Calculated properties

At the PBEsol level, VTiO4 in P21/c, monoclinic (biaxially strained by -1% in the (001) plane) shows a density of states N(E) averaged over approximately EF ± 0.4 eV of 0.445 states/eV per atom, a spin polarisation near the Fermi level of 77.18 %, a highest spin magnetic moment among all atomic sites of 0.907 μB, an E(ε) − E(0) of 2.764 meV atom⁻¹ and an average in-plane stress (σxx + σyy)/2 (tensile > 0) of -4.103 GPa.

According to vdW-DF-cx, NbTi2N3 in Cmcm, orthorhombic has a density of states N(E) averaged over approximately EF ± 0.4 eV of 0.407 states/eV per atom and a ΔE relative to the I4/mmm configuration of -7.769 meV atom⁻¹.

At the r2SCAN level, In4Ag6AuNi in Cm, monoclinic shows a density of states N(E) averaged over approximately EF ± 0.4 eV of 0.328 states/eV per atom.

At the r2SCAN level, Zr2HfCo6Si6 in C2/m, monoclinic (biaxially strained by +0.8% in the (001) plane) shows a density of states N(E) averaged over approximately EF ± 0.4 eV of 0.513 states/eV per atom, an E(ε) − E(0) of 2.115 meV atom⁻¹ and an average in-plane stress (σxx + σyy)/2 (tensile > 0) of 3.211 GPa.

At the PBEsol level, ZnNi2La in P63/mmc, hexagonal (biaxially strained by +2.4% in the (0001) plane) shows a density of states N(E) averaged over approximately EF ± 0.4 eV of 0.639 states/eV per atom, an E(ε) − E(0) of 8.691 meV atom⁻¹ and an average in-plane stress (σxx + σyy)/2 (tensile > 0) of 3.627 GPa.

According to r2SCAN, GeSi3C3Sn in Pm, monoclinic (-0.75% [001] uniaxial strain) has a density of states N(E) averaged over approximately EF ± 0.4 eV of 0.060 states/eV per atom, an E(ε) − E(0) of 0.759 meV atom⁻¹ and a stress along the uniaxial loading direction (positive for tension) of -2.357 GPa.

At the PBEsol level, Ge2Sn in P3m1, trigonal shows a density of states N(E) averaged over approximately EF ± 0.4 eV of 0.154 states/eV per atom.

Measurements on FePd (P4/mmm) find an ordered moment of 3.01 μB (for Fe, extrapolated from room temperature to 0 K, by neutron diffraction). According to PBEsol, L10 FePd in P4/mmm (spins alternating (001) planes) has a density of states N(E) averaged over approximately EF ± 0.4 eV of 1.026 states/eV per atom, a highest spin magnetic moment among all atomic sites of 2.897 μB and a ΔE relative to the FM-initialized calculation of 74.07 meV per Fe atom.

According to LDA, iodine (I) in Fmmm, orthorhombic has a density of states N(E) averaged over approximately EF ± 0.4 eV of 0.541 states/eV per atom.

According to PBEsol, NbW2RuO8 in Cmmm, orthorhombic (pressurized to 6 GPa) (remark: doubtful) has a density of states N(E) averaged over approximately EF ± 0.4 eV of 0.305 states/eV per atom.

At the PBE level, PdFe2 in C2/m (remark: not the ground state) shows a density of states N(E) averaged over approximately EF ± 0.4 eV of 1.083 states/eV per atom and a highest spin magnetic moment among all atomic sites of 2.275 μB.

At the PBE+D3(BJ) level, NbMo2TiS8 in P3m1, trigonal (-2% [1-100] uniaxial strain) shows a density of states N(E) averaged over approximately EF ± 0.4 eV of 0.292 states/eV per atom, an E(ε) − E(0) of 4.245 meV atom⁻¹ and a stress along the uniaxial loading direction (positive for tension) of -3.638 GPa.

At the PBEsol level, PbGe3Se8 in Cmmm shows a density of states N(E) averaged over approximately EF ± 0.4 eV of 0.644 states/eV per atom.

At the WC level, tungsten trisulfide (WS3) in P6/mmm, hexagonal shows a density of states N(E) averaged over approximately EF ± 0.4 eV of 0.548 states/eV per atom.

At the PBEsol level, Ti6CN5 in P2/m (+2.4% biaxial strain in the (001) plane, other dimensions held) shows a density of states N(E) averaged over approximately EF ± 0.4 eV of 0.403 states/eV per atom, an E(ε) − E(0) of 22.33 meV atom⁻¹ and an average in-plane stress (σxx + σyy)/2 (tensile > 0) of 15.22 GPa.

According to PBEsol, TaC in P63mc (started as P63mc (form 1)) has a density of states N(E) averaged over approximately EF ± 0.4 eV of 0.420 states/eV per atom and an energy per atom referenced to the P3m1 structure of -3.76 meV atom⁻¹.

At the PBE level, ordered ZrS0.5Se1.5 in P-3m1, trigonal (fixed Mo2SSe3 cell) shows a density of states N(E) averaged over approximately EF ± 0.4 eV of 0.733 states/eV per atom.

At the LDA level, SbTaC2 in P3m1, trigonal shows a density of states N(E) averaged over approximately EF ± 0.4 eV of 0.262 states/eV per atom.

According to PBE+D3(BJ), NbSSe in P3m1 (remark: doubtful) has a density of states N(E) averaged over approximately EF ± 0.4 eV of 0.695 states/eV per atom.

According to PBEsol, hollandite-type Ru4RbO8 ((001) plane strained biaxially by +3.6%, remaining dimensions unchanged) has a density of states N(E) averaged over approximately EF ± 0.4 eV of 0.709 states/eV per atom, an E(ε) − E(0) of 22.98 meV atom⁻¹ and an average in-plane stress (σxx + σyy)/2 (tensile > 0) of 8.672 GPa.

At the PBE level, Ta2CN in Pmmm (Pmmm order) shows a density of states N(E) averaged over approximately EF ± 0.4 eV of 0.365 states/eV per atom.

At the LDA level, VBe12 in I4/mmm, tetragonal shows a density of states N(E) averaged over approximately EF ± 0.4 eV of 0.240 states/eV per atom and a highest spin magnetic moment among all atomic sites of 0.000 μB.

According to WC, Mo5B2Si (T2) has a density of states N(E) averaged over approximately EF ± 0.4 eV of 0.616 states/eV per atom.

According to r2SCAN, TaMoS2Se2 in P3m1 (+3% biaxial strain in the (0001) plane, other dimensions held) (remark: doubtful: the average over energy may be far from the value at the Fermi level itself, and can even change the other way) has a density of states N(E) averaged over approximately EF ± 0.4 eV of 0.354 states/eV per atom.